| compound | symmetry | theory | volume [Å³/atom] | lab value |
|---|---|---|---|---|
| Hf3Zr3CoAs2 | P-62m | r²SCAN | 19.0 | - |
| Co5PdTe12 | C2/m | r2SCAN+rVV10 | 23.4 | - |
| BaCoOsO6 | P312 | r2SCAN+U | 14.1 | - |
| Ba2PtSb2 | C2/m | r2SCAN+rVV10 | 33.3 | - |
| ScPdPtAu | I-4m2 | r²SCAN | 16.5 | - |
| Rb3InP2 | P-1 | r2SCAN+rVV10 | 34.3 | - |
| BiSc2O2 | I4/mmm | r²SCAN | 17.1 | - |
| Tl2V5O13 | I4mm | r2SCAN+U | 16.2 | - |
| NiSiTe | Pca2_1 | r²SCAN | 17.7 | - |
| Cs3Te22 | I4/m | r2SCAN+rVV10 | 37.4 | - |
| Ti2Pd3 | C2/m | r²SCAN | 15.3 | Ti2Pd3 (Cmcm): volume = 15.33 Å³/atom (diffraction) |
| Sr3Fe2NbO9 | P-3m1 | r2SCAN+U | 12.2 | - |